We ran r²SCAN on TaAg in Cmmm and found that its N(E) within ~0.2 eV of EF is 0.627 states/eV per atom and its ⟨vF⟩ is 5.989 10⁵ m/s.
We ran PET-OMat-S (machine-learned potential) on ordered AlAs0.5Sb0.5 in P3m1 and found that its shear modulus (VRH average) is 32.01 GPa, its VRH-averaged elastic modulus E is 80.84 GPa, its elastic tensor component C11 is 102.6 GPa, its elastic tensor component C12 is 38.35 GPa, its elastic tensor component C13 is 27.99 GPa and its elastic tensor component C33 is 117.0 GPa.
When PdCrO2 in C2/m (+3% biaxial strain in the (001) plane, other dimensions held) is calculated with PET-OMat-S (machine-learned potential) (remark: doubtful), the strain energy is 19.59 meV atom⁻¹ and the average in-plane stress (σxx + σyy)/2 (tensile > 0) is 8.439 GPa.
When Sn2Ge3SiN8 in Cm is calculated with vdW-DF-cx (remark: doubtful: it includes the strain energy of another functional's geometry), the E_f is -0.19 eV/atom.
When Ta2N in I4_1/amd is calculated with GGA-PBEsol, the length of lattice vector a is 4.376 angstrom, the cell parameter along the c axis is 8.135 angstrom, the crystal density is 16.03 g cm⁻³ and the ⟨dNN⟩ is 2.146 angstrom. In experiments on Ta2N (hexagonal), the density is 15.78 g/cm³.
We ran SevenNet-l3i5 (machine-learned potential) on PbSi5C5Sn in P3m1 and found that its bulk modulus B0 is 122 GPa.
When wurtzite InSb (+2.4% uniaxial strain along [1-100], other dimensions held) is calculated with PBE+D3, the frequency of the lowest Γ-point optical mode (negative values denote imaginary frequencies) is 23.68 cm^-1.
We ran r²SCAN+rVV10 on L12 TiPd3 and found that its E_f is -0.67 eV/atom. Experimentally, TiPd3 (P63/mmc) has a formation enthalpy of -260 kJ/mol (powder, direct synthesis calorimetry).
We ran GGA-PBE on Se in C2/m (at 1 GPa) (remark: doubtful) and found that its N(E) within ~0.2 eV of EF is 0.184 states/eV per atom.
When CuMnTe2 in R-3m is calculated with GGA-PBEsol (remark: doubtful: it includes the strain energy of another functional's geometry), the E_f is -0.01 eV/atom.
When ScTi2V in Pmm2 is calculated with r²SCAN, the calculated VBM–CBM gap is 0.00 eV.
When Ge2Sn in I4/mmm is calculated with MACE-MPA-0 (machine-learned potential) (remark: doubtful: it includes the strain energy of another functional's geometry), the E_f is 0.23 eV/atom.
We ran GGA-PBE on ordered ZnSe0.75S0.25 in Pm-3m and found that its crystal density is 5.914 g cm⁻³, its ⟨dNN⟩ is 2.650 angstrom, its length of lattice vector a is 5.301 angstrom and its average nearest-neighbor distance at the 6-coordinate Zn site is 2.650 angstrom.
We ran GGA-PBEsol on Pd3Co2NiSi3 in Pm and found that its mean first-shell distance ⟨R⟩ for the Co site is 2.592 angstrom.
We ran GGA-PBEsol on a 2D form of NiFePBr (+0.8% uniaxial strain in its plane, at right angles to a shortest lattice vector) and found that its N(E) within ~0.2 eV of EF is 0.632 states/eV per atom, its strain energy is 0.443 meV atom⁻¹ and its uniaxial stress (tension positive) is 0.506 N/m.
We ran GGA-PBE on HfO2 in Pca2_1 (+1.5% biaxial strain in the (001) plane) and found that its hole eff. mass (directional harmonic avg.) is 1.905 m0, its strain energy is 6.095 meV atom⁻¹ and its average in-plane stress (σxx + σyy)/2 (tensile > 0) is 5.828 GPa.
We ran GGA-PBE on In2GaAlS6 in Cm and found that its electron effective mass m* is 0.17 m0.
We ran GGA-PBEsol on Mg2CdZnO4 in P4mm (-0.8% uniaxial strain along [110]) and found that its mean transverse normal strain is 0.294 %.
We ran mBJ on SrPbTiSnO6 in P42/mmc and found that its calculated VBM–CBM gap is 3.34 eV.
We ran GGA-PBE on ordered AlP0.6As0.4 in R3m and found that its E_f is -0.57 eV/atom.
We ran DFT-LDA on Ag2Sb in P4/nmm (remark: doubtful: it includes the strain energy of another functional's geometry) and found that its E_f is 0.05 eV/atom.
We ran PET-OMat-S (machine-learned potential) on TiWIn6 in C2/m and found that its mean atomic volume is 21.1 Å³ per atom.
When InAgO in C2/m is calculated with GGA-PBE, the frequency of the lowest Γ-point optical mode (negative values denote imaginary frequencies) is -44.39 cm^-1.
We ran GGA-PBEsol on HfWSe5 in I4mm and found that its E_f is -0.15 eV/atom.